hafnium zirconium titanium oxide (Hf₂ZrTiO₈) (space group Cmmm), neutral Ti-on-Hf antisite, calculated in a cell of 24 atoms | r²SCAN | calculated width of the largest electronic gap close to EF 2.737 eV | calculated E_gap (HOMO-LUMO) 2.737 eV
In2SeS (space group P-3m1), sheet, 2 layers | PBE+D2 | VBM depth below vacuum 5.97 eV
B2 RuZr | GGA-PBEsol | electronic DOS in a window of about ±0.2 eV centered on the Fermi energy 0.310 states/eV per atom
gamma-copper(I) chloride(110) surface, d_slab = 3.8 Å | GGA-PBE | E_surf 0.03 J m-2
AlIn₂P₂Sb(010) surface (space group Imm2), d_slab = 10.7 Å | r2SCAN+D4 | calculated band-gap energy 0.67 eV
Mn-Fe-Co-Ni compound MnFeCoNi₅ (space group P4/mmm), Cr replacing Mn, 1 in every 4 substituted | GGA-PBEsol | unit cell dimension a 3.477 Å | c-axis lattice parameter 7.052 Å | mean dopant–neighbour distance over the 12 closest atoms 2.460 Å | ΔV/V (per-atom volumes) -0.412 %
lead tin selenide (PbSn₄Se₅) (space group I4/mmm) | LDA | calculated E_gap (HOMO-LUMO) 0.035 eV
GeNi₃PdSi (space group P2₁/m) | GGA-PBE | calculated band-gap energy 0.00 eV
C15 W₂Zr, neutral missing Zr atom, 24-atom supercell, W-rich conditions | MACE-MPA-0 (machine-learned potential) | E_form 4.83 eV
ordered SnS₀.₂₅Se₁.₇₅ (space group Pm), I replacing Se (site 4 of 7), 1 in every 14 substituted | MACE-MPA-0 (machine-learned potential) (remark: doubtful: it includes the strain energy of another functional's geometry) | energy of substitution -0.17 eV
AsBi₆Cl₂O₈PSb₂ (space group P1) | GGA-PBE | formation energy referenced to the Cm phases of Bi₃SbPO₄Cl and Bi₃SbAsO₄Cl 0.747 meV per atom
NiAl (nickel monoaluminide), (110)-oriented film, thickness ≈ 12 Å, Si substituted for the outermost Al | GGA-PBE | electronic DOS in a window of about ±0.2 eV centered on the Fermi energy 0.395 states/eV per atom
Cu-Al compound Cu₃Al₂, (001)-oriented film, ~8 Å thick ({210} of the parent cubic lattice), outermost Al replaced by Sn | GGA-PBEsol | WF 4.40 eV
ordered AlAs₀.₇₅Sb₀.₂₅ (space group R3m), neutral missing Al atom (site 3 of 4), calculated in a cell of 32 atoms | GGA-PBE (remark: doubtful) | total magnetic moment per cell 0.265 Bohr magnetons | largest atomic spin magnetic moment 0.078 Bohr magnetons
cubic zirconium dioxide | LDA | VRH shear modulus G 120.2 GPa | E_VRH 314.4 GPa | Poisson's ratio (Voigt–Reuss–Hill average) 0.308 | isotropic aggregate VP 8.197 km s⁻¹ | isotropic aggregate VS 4.315 km s⁻¹ | θD from the mean sound velocity 654.6 K; vs experiment: Young's modulus 200 GPa (cubic, ceramic, 293 K), Poisson's ratio 0.31 (cubic, 298 K); ZrO2 (monoclinic, P21/c): shear modulus 97 GPa (polycrystal, extrapolated to zero porosity); ZrO2 (phase not stated): longitudinal speed of sound 7020 m/s (ceramic, sample density 5.70 g/cm3), transverse speed of sound 3660 m/s (ceramic, sample density 5.70 g/cm3)
tantalum vanadium nitride (Ta₂VN₃) (space group P6̄), Hf replacing Ta (6-fold site), dopant: Hf, 25% | GGA-PBEsol | electronic DOS in a window of about ±0.4 eV centered on the Fermi energy 0.188 states/eV per atom
YbTe (ytterbium telluride) (space group Fm3̄m), (001) surface plane, d_slab = 9.3 Å | r2SCAN+D4 (remark: 4f levels left out) | electron affinity χ 2.88 eV
GeHfO₄(010) surface (space group P2₁/m), d_slab = 5.8 Å | MACE-MPA-0 (machine-learned potential) | E_surf 0.27 J m-2
Ag-Al compound AgAl₃, (112̄0)-oriented film, around 10 Å in thickness | GGA-PBEsol | WF 4.18 eV
cesium indium iodide (CsInI₂) (space group P3̄m1) | GGA-PBE | reciprocal of the direction-averaged inverse hole effective mass 1.276 m_e | VRH shear modulus G 4.36 GPa | E_VRH 11.53 GPa | elastic constant C11 14.34 GPa | elastic constant C12 8.78 GPa
chalcopyrite NaPN2 (space group I-42d) | GGA-PBEsol | unit cell dimension a 4.967 Å | c-axis lattice parameter 7.012 Å | ρ 3.148 g cm⁻³ | average nearest-neighbor distance 1.833 Å | closest atom–atom distance 1.646 Å; vs experiment: a = 4.972, c = 6.976 Å (diffraction)
ordered MgI₁.₂₅Br₀.₇₅ (space group Cm), isolated sheet, layer number N = 1 | rSCAN | VBM depth below vacuum 6.80 eV
AsSbSe₃ (space group Pnma), Sn replacing Sb, 1 in every 8 substituted | optB86b-vdW (remark: doubtful: it includes the strain energy of another functional's geometry) | energy of substitution 0.03 eV
NaLi2S3 (space group Amm2) | GGA-PBEsol | E_f -0.88 eV per atom